Calculated properties

According to rVV10, a ruthenium dopant on a sulfur site (Ru(S)) (site 8 of 8) in AsS₂ (P2₁, monoclinic) (1 in every 16 substituted) (remark: doubtful: the moment doesn't fit the electron count, so bands are partly filled on this k-mesh) has a net magnetic moment of the simulation cell (spin only) of 0.697 μB and a maximum local spin moment of 0.409 μB. According to DFT (PBEsol), the (101̄1) surface plane of Sc₄HfN₄ (R3̄m, rhombohedral) (11.0-Å-thick slab) has a work function of 3.4 eV. At the HSE06 hybrid DFT level, FeCo₄ (P3̄m1, trigonal) (remark: doubtful: it includes the strain energy of another functional's geometry) shows a formation energy per atom of 0.1 eV atom⁻¹. According to DFT (PBEsol), RbAlS₂ (Ama2, orthorhombic) has a lowest zone-center optical phonon frequency (negative if imaginary) of 27.93 cm⁻¹. At the r2SCAN meta-GGA level, a tungsten dopant on a tantalum site (W(Ta)) in barium aluminum tantalate (Ba₂AlTaO₆) (Fm3̄m, cubic) (1 in every 4 substituted) shows a cell length a of 7.965 Å, a mean dopant–neighbour distance over the 6 closest atoms of 1.996 Å and a volumetric strain based on volume per atom of -0.337 %. According to r2SCAN meta-GGA, the (101̄0) surface plane of PtAu₂ (P3̄m1, trigonal) (12.2-Å-thick slab) has a work function of 5.3 eV. At the r2SCAN meta-GGA level, the (112̄0) surface plane of LaNiO₆I (P312, trigonal) (7.8-Å-thick slab) shows an ionization potential of 5.8 eV. According to DFT (PBEsol), ReIr₄ (I4/m, tetragonal) has a c33 of 648.4 GPa, a c44 of 293.2 GPa, an isotropic Poisson ratio (VRH) of 0.242, a speed of sound (longitudinal, polycrystalline) of 5.631 km/s, a polycrystalline transverse sound velocity of 3.286 km/s and a θD from the mean sound velocity of 449.0 K. At the HSE06 hybrid DFT level, a neutral Pd-on-Sr antisite in SrPd4In (F-43m) (24-atom cell) (remark: doubtful) shows a N(E) within ~0.4 eV of EF of 0.508 states/eV per atom. At the DFT-LDA level, Pb substituting for Na in Na2AgP (Cmcm) (1 in 16) shows a calculated widest DOS gap near the Fermi level EF of 0.209 eV and a calculated gap between the highest occupied and lowest unoccupied levels of 0.000 eV. At the PET-MAD-S 1.6 (machine-learned potential) level, CdHg₂Zn₂Se₅ (R3m, rhombohedral) shows a B0 of 51 GPa. At the r2SCAN meta-GGA level, an arsenic dopant on an antimony site (As(Sb)) in nickel antimonide sulfide (NiSbS) (P2₁3, cubic) (1 in every 8 substituted) shows a cell length a of 5.901 Å, a mean dopant–neighbour distance over the 4 closest atoms of 2.419 Å and a volumetric strain based on volume per atom of -1.477 %. At the DFT-LDA level, SrBeAsH (P3m1, trigonal) (remark: doubtful: it includes the strain energy of another functional's geometry) shows a formation energy per atom of -0.8 eV atom⁻¹. According to r2SCAN meta-GGA, a gallium dopant on a gold site (Ga(Au)) in CaAu₂In (Fm3̄m, cubic) (1 in every 16 substituted) has a N(E) within ~0.4 eV of EF of 0.359 states/eV per atom. According to DFT (PBEsol), a neutral fluorine vacancy (V(F)) in argentous fluoride (AgF) (P6₃/mmc, hexagonal) (36-atom supercell, F-rich conditions) has an E_form of 2.1 eV. At the HSE06 hybrid DFT level, the (11-20) surface of ZrCuGa (P-6m2) (8.3 Å film) (remark: doubtful: it includes the strain energy of another functional's geometry) shows a surface energy per unit area of 2.0 J m⁻². According to HSE06+D3(BJ), Pt substituting for Te in hexagonal GaTe (P63/mmc) (1 in 16) (remark: doubtful: it includes the strain energy of another functional's geometry) has a substitution energy of 1.5 eV. According to r2SCAN meta-GGA, a germanium dopant on a silicon site (Ge(Si)) (site 4 of 5) in RuNi₄Si₁₀ (R3̄m, rhombohedral) (dopant: Ge, 3.33%) has a N(E) within ~0.4 eV of EF of 0.238 states/eV per atom. At the r2SCAN meta-GGA level, the (110) surface of Sc5IrZn4 (P4/mmm) (9.3 Å film) shows a surface energy per unit area of 1.5 J m⁻². At the HSE06 hybrid DFT level, an indium dopant on a magnesium site (In(Mg)) (site 1 of 3) in Mg₅YAg₆ (P2/m, monoclinic) (dopant: In, 20%) shows a N(E) within ~0.4 eV of EF of 0.228 states/eV per atom. At the PET-OMat-S (machine-learned potential) level, the (100) surface plane of Si₂CGe (Fmm2, orthorhombic) (7.0-Å-thick slab) shows a surface energy per unit area of 1.0 J m⁻². According to r2SCAN meta-GGA, Au substituting for Cu in Ir7Cu (Fm-3m) (1 in 4) has a N(E) within ~0.4 eV of EF of 1.136 states/eV per atom. At the PET-OMat-S (machine-learned potential) level, an aluminum dopant on a cadmium site (Al(Cd)) in caesium tetraiodocadmate (Cs₂CdI₄) (P2₁/m, monoclinic) (1 in every 4 substituted) shows a substitution energy of 0.5 eV. According to SevenNet-0 (machine-learned potential), Nb₂O₂F₃ (C2/c, monoclinic) has a cell volume per atom of 14 A^3/atom. In the lab, Nb2O2F3 (C2/c) shows a volume of 12.79 Å³/atom (296 K, diffraction). According to r²SCAN+D3(BJ), Sr₂SeBr₂ (R3̄m, rhombohedral) has an average electron effective mass of 0.68 m_0. At the HSE06 hybrid DFT level, Ca₃Zr₃Te₃S₂O₁₆ (P1, triclinic) (two widely spaced dopants) shows a calculated widest DOS gap near the Fermi level EF of 3.232 eV, a calculated gap between the highest occupied and lowest unoccupied levels of 3.232 eV and an E(pair) − E(isolated defects) of -0.148 eV. At the r2SCAN meta-GGA level, the (110) surface plane of Ta₂MoMn (P4/mmm, tetragonal) (6.6-Å-thick slab) shows a work function of 4.7 eV. At the r²SCAN+D4 level, a carbon dopant on a nitrogen site (C(N)) (site 1 of 2) in Ga₅AlN₂As₄ (Cm, monoclinic) (1 in every 6 substituted) shows a substitution energy of 1.7 eV. According to r²SCAN+D3(BJ), a scandium dopant on an yttrium site (Sc(Y)) in YPd₅Sn (P4/mmm, tetragonal) (dopant: Sc, 12.5%) has a N(E) within ~0.4 eV of EF of 0.200 states/eV per atom. According to HISS, CsRbPdH₄ (I4̄m2, tetragonal) has a polycrystalline transverse sound velocity of 1.300 km/s and a θD from the mean sound velocity of 151.7 K. According to r²SCAN-L, K4Li2AlGaP4 (I222) has a formation energy per atom of -0.7 eV atom⁻¹. According to r2SCAN meta-GGA, the (100) surface plane of Ga₅P₄Sb (I4̄, tetragonal) (13.2-Å-thick slab) has an average nearest-neighbor distance ⟨dNN⟩ of 2.384 Å, an extent of the slab's atomic coordinates along the surface normal of 12.90 Å and a shortest interatomic distance d_min of 2.268 Å.